Simulation summary

Compound & Symmetry & System & Method & Remark & Cell volume per atom [Å³/atom] & lab value \\
\hline
Bi$_3$SbSe$_2$Te$_4$ & R3m, #160 & uniaxial [1$\bar{1}$00] strain of -0.75% & GFN1-xTB (tight binding) & - & 28.6 & - \\
Sr$_3$Ca$_3$CoCu$_2$Al$_3$ & Cm, #8 & - & HSE06 & - & 31.3 & - \\
ScRh$_2$NiB & P4/mmm, #123 & - & r2SCAN & - & 13.0 & - \\
SnSi$_4$O$_9$ & C2, #5 & - & vdW-DF2 & - & 11.9 & - \\
Sr$_8$RuPt$_3$ & Pm$\bar{3}$m, #221 & - & HSE06 & - & 33.5 & - \\
ordered Mo$_{0.5}$W$_{0.5}$GeSi & C2/m, #12 & - & r2SCAN & - & 14.2 & - \\
Si$_3$C & P$\bar{3}$m1, #164 & - & TM & - & 14.2 & - \\
ordered Al$_{0.25}$In$_{0.75}$P$_{0.75}$Sb$_{0.25}$ & Pm, #6 & uniaxial [100] strain of -1.2% & HSE06 & - & 26.2 & - \\
CaPdAl$_6$ & P4/mmm, #123 & - & GAM & doubtful: it relaxed to a cell whose proportions differ from the given one's by over 8% & 18.3 & - \\
Sr2IrGa & R3m & - & GAM & - & 33.3 & - \\
XeBr2 & I4/mmm & - & r²SCAN+D3(BJ) & - & 47.0 & - \\
lanthanum mononitride (LaN) & I$\bar{4}$3m, #217 & - & PBEsol & - & 27.7 & LaN (Fm-3m): volume 18.50 Å³/atom (diffraction) \\
KSrMg4 & F-43m & - & r2SCAN & - & 32.5 & - \\
AgGaSe2 & P-4m2 & - & PET-OMat-S (machine-learned potential) & - & 25.8 & AgGaSe2 (I-42d): volume 24.42 Å³/atom (diffraction) \\
CaTa2O6 & P4/mmm & - & r²SCANh & - & 13.3 & CaTa2O6 (Pnma): volume 12.41 Å³/atom (diffraction) \\
niobium(II) sulfide (NbS) & P$\bar{6}$m2, #187 & - & PBEsol & - & 15.1 & volume 15.55 Å³/atom (diffraction) \\